Simulation summary

| Formula | Symmetry | Case | Functional | Remark | Volume [Å³ per atom] | experimental value |
|---|---|---|---|---|---|---|
| Ni2AuGa | P4/mmm | +1.2% biaxial strain in the (001) plane | r2SCAN meta-GGA | - | 13 | - |
| B19 MoPt | - | uniaxially strained by -0.5% along [001] | OFR2 | - | 15 | - |
| NbTi2SiC4 | P3m1, #156 | - | HSE06 hybrid DFT | - | 13 | - |
| AgCuHgGeSe4 | I-4, #82 | under biaxial strain of -0.5% in the (100) plane | HISS | - | 24 | - |
| Zn4Se2STe | Cm, #8 | - | PET-MAD-S 1.6 (machine-learned potential) | - | 23 | - |
| Cs5F4Cl | C2/m | - | PET-MAD-S 1.6 (machine-learned potential) | - | 30 | - |
| AgPbTeF | P4/nmm, #129 | at 3 gigapascals | rev-vdW-DF2 | - | 22 | - |
| intermetallic MnCo4InGa2 | Pmmm, #47 | - | DFT (PBEsol) | - | 12 | - |
| rubidium gallium telluride (RbGaTe2) | I4/mcm, #140 | - | HSE06 hybrid DFT | - | 35 | - |
| Ba2Ca3Bi2O2 | P-4m2 | - | DFT-LDA | - | 27 | - |
| MgRh2 | Fd-3m | - | DFT (PBEsol) | - | 16 | - |
| rhombohedral BiAlO3 | R3c | - | optB88-vdW | - | 12 | - |
| Cu2Tl2STe3 | C2, #5 | - | HSE06 hybrid DFT | - | 29 | - |
| B8 barium monoxide | - | - | WC | - | 20 | - |
| Al4PAs2Sb | I-42m, #121 | uniaxially strained by +1% along [100] | HSE06 hybrid DFT | - | 24 | - |
| trigonal selenium | P3121, #152 | uniaxially strained by +0.75% along [1-100] | optB88-vdW | doubtful: it relaxed to a cell whose proportions differ from the given one's by over 8% | 27 | unstrained Se (P3121): volume = 27.26 Å³/atom (diffraction) |
| MgZn3S3Se | Amm2, #38 | - | PET-OMAD-S (machine-learned potential) | - | 21 | - |
| SnGe3C2 | Cm, #8 | at 8 gigapascals | DFT (PBEsol) | - | 15 | - |
| lanthanum yttrium molybdenum nitride (LaYMo2N6) | Pm, #6 | - | r2SCAN meta-GGA | - | 16 | - |
| CdCuOS | P4/nmm, #129 | under biaxial strain of -0.75% in the (100) plane | HSE06 hybrid DFT | - | 18 | - |
| TaNbV4 | F-43m | - | vdW-DF3-opt2 | - | 15 | - |
| ideal beta-cristobalite gallium orthophosphate | - | - | DFT (PBEsol) | - | 19 | GaPO4 (P3121): volume = 12.74 Å³/atom (293 K, diffraction) |
| intermetallic NiCu2Ag | P2/m, #10 | - | PET-OMat-S (machine-learned potential) | - | 13 | - |
| Ag2HgBr2I2 | P1, #1 | - | PET-OMat-S (machine-learned potential) | - | 37 | - |